DFT results

strontium nitride bromide (#166) was studied in r2SCAN, where its shear modulus equals 30.7 GPa, its Young's modulus (Y) equals 76.6 GPa, its Poisson's coefficient ν equals 0.25, its density ρ equals 4.55 g/cm3, its bulk modulus equals 50.1 GPa and its universal anisotropic index equals 0.22.
Within r2SCAN, Ca4 Mg1 Sr4 (#139) is found to have a plasma energy of 2.94 eV, a Fermi-surface rms average of vF of 3.41 ×10⁵ m/s, a product of resistivity and mean free path of 21.2 ×10⁻¹⁶ Ω m², a smallest principal plasma frequency of 2.86 eV, a Drude plasma energy (maximum over directions) of 3.11 eV and a resistivity–mean free path product along the best axis of 18.4 ×10⁻¹⁶ Ω m².
Cs2 Pd1 Po2 (#71) was studied in r2SCAN+rVV10, where its mean net atomic charge of Cs from Bader analysis equals 0.72 e, its mean net atomic charge of Pd from Bader analysis equals -0.31 e and its mean net atomic charge of Po from Bader analysis equals -0.57 e.
Within r2SCAN+rVV10, La4SnTe3 (I4/mmm) is found to have an imaginary dielectric function ε2 (interband only) at 3 eV of 5.6 and an imaginary dielectric function ε2 (interband only) at 5 eV of 8.0.
Within r2SCAN, BaAg2GeS4 (I222) is found to have a VB1–VB2 splitting of 1.53 eV.
Fe1 Ru1 Sc1 Si2 (#119) was studied in r2SCAN, where its unscreened intraband plasma energy equals 2.76 eV, its minimum Drude plasma frequency over polarization directions equals 2.58 eV, its lowest-energy plasmon equals 17.81 eV, its total solar absorptance of an opaque surface equals 44 %, its luminous transmittance of a 10 nm thick film equals 24 % and its hyperbolic bandwidth equals 0.00 eV.
Within r2SCAN+rVV10, La4GeAsI2 (P2/m) is found to have an iodine 5p occupation number per atom of 5.2 and an occupied I 5p band centre relative to EF of -5.53 eV.
Au2 Mn1 (#139) was studied in r2SCAN, where its C11 equals 139 GPa, its C12 equals 127 GPa, its C13 equals 116 GPa, its C33 equals 187 GPa, its C44 equals 57.9 GPa and its C66 equals 82.8 GPa.
Sm3GaC (Pm-3m) was studied in r2SCAN, where its N(EF) equals 0.25 per eV per atom.
Within r2SCAN, In1 Ir4 Se8 (#216) is found to have a cell volume per atom of 23 Å³ per atom.
Ag1 Sc6 Zn5 (#65) was studied in r2SCAN, where its plasma energy equals 3.91 eV, its Fermi-surface rms average of vF equals 3.89 ×10⁵ m/s, its product of resistivity and mean free path equals 13.1 ×10⁻¹⁶ Ω m², its smallest principal plasma frequency equals 3.54 eV, its Drude plasma energy (maximum over directions) equals 4.23 eV and its resistivity–mean free path product along the best axis equals 11.2 ×10⁻¹⁶ Ω m².
Tl2AmP4O12 (I-4) was studied in r2SCAN, where its americium site moment equals 6.31 μB.
Within r2SCAN+rVV10, nickel disulfide (#14) is found to have an average Bader volume of Ni of 11.5 Å^3 and an average Bader volume of S of 18.9 Å^3.
Within r2SCAN, Ga1 La2 Rh4 Sb3 (#115) is found to have a net magnetization of 0.1 μ_B/atom.
Within r2SCAN, Ir1 Pd4 Ti5 (#123) is found to have a net magnetization of 0.0 μ_B/atom.
Within r2SCAN, Ag1 N1 Sc1 Y2 (#123) is found to have a position of the reflectivity dip of 660 nm and a reflectivity at the dip of 33 %.
Within r2SCAN, Ca3Ag2Ge4 (C2/m) is found to have a Ge–Ge nearest-neighbor distance of 2.40 angstrom, a shortest Ag–Ge distance of 2.54 angstrom and a shortest Ca–Ge distance of 3.10 angstrom.
Cl2 F12 Sn7 (#174) was studied in r2SCAN, where its mean net atomic charge of Sn from Bader analysis equals 1.61 e, its mean net atomic charge of Cl from Bader analysis equals -0.75 e and its mean net atomic charge of F from Bader analysis equals -0.81 e.
Ce1 In1 Pd1 (#189) was studied in r2SCAN, where its average Bader volume of Ce equals 21.8 Å^3, its average Bader volume of Pd equals 24.5 Å^3 and its average Bader volume of In equals 23.9 Å^3.
Within r2SCAN, RhTi4S8 (C2/m) is found to have a ρλ product along the least favorable axis of 44.6 ×10⁻¹⁶ Ω m² and a spin polarization of the current of -11 %.
Within r2SCAN, vanadium (#223) is found to have a plasma energy of 2.16 eV, a Fermi-surface rms average of vF of 2.07 ×10⁵ m/s and a product of resistivity and mean free path of 23.7 ×10⁻¹⁶ Ω m². In experiments on V (Im-3m), the plasma energy is 4.9 eV (295 K, Drude fit).
Within r2SCAN+U, Nb1 O12 Ti5 (#12) is found to have a density ρ of 4.51 g/cm3.
La1 Ni1 Y1 (#11) was studied in r2SCAN, where its hyperbolic bandwidth equals 0.00 eV and its mean imaginary part of the interband dielectric function from 800 to 2500 nm equals 36.
Within r2SCAN, Eu1 Pd2 Sb2 (#129) is found to have a magnitude of the spin contribution to the europium magnetic moment in the presence of SOC of 6.81 μB.
yttrium sesquichloride (#12) was studied in r2SCAN+rVV10, where its bulk modulus B equals 36 GPa.
Ca3Cd3PdO8 (R-3m) was studied in HSE06, where its calculated smallest direct gap equals 3.59 eV and its calculated Eg^SOC equals 3.08 eV.
F1 O10 Si3 Y3 (#14) was studied in r2SCAN, where its C44 equals 54.8 GPa, its C55 equals 89.8 GPa, its C66 equals 57.8 GPa, its C15 equals -4.1 GPa, its C25 equals -13.2 GPa and its C35 equals 11.9 GPa.
Within r2SCAN+U shifted to the HSE06 gap, Ca1 Mn1 O6 Ti2 (#105) is found to have a zero-frequency electronic refractive index of 2.28, an ion-clamped dielectric constant of 5.21, a refractive index at a wavelength of 589 nm of 2.39, a long-wavelength refractive-index anisotropy of 0.002, a birefringence Δn at 589 nm of 0.001 and an Abbe number of 14.
P2 S6 Sr1 (#15) was studied in r2SCAN+rVV10, where its electron effective mass at 23° from the normal to the ab plane equals 1.3 m0, its electron effective mass along [10−1] equals 1.6 m0 and its electron effective mass along the b axis equals 8.9 m0.
Within HSE06, Co2N (Pnnm) is found to have a calculated smallest direct gap of 0.61 eV.
Within r2SCAN+U, Pr2NiO4 (Cmce) is found to have an average Bader volume of Pr of 17.0 Å^3, an average Bader volume of Ni of 8.0 Å^3 and an average Bader volume of O of 12.9 Å^3.
CdCl2·2H2O (#12) was studied in r2SCAN+rVV10 shifted to the HSE06 gap, where its direct-transition absorption onset at α = 1 × 10⁴ cm⁻¹ equals 5.79 eV, its calculated excess of the optical onset over the energy gap equals 0.56 eV, its direct-transition absorption onset at α = 10 × 10⁴ cm⁻¹ equals 6.41 eV, its optical absorption coefficient for vertical transitions at a wavelength of 589 nm equals 0.00 per μm and its ideal PCE at 0.5 μm absorber thickness (direct transitions only) equals 0.0 %.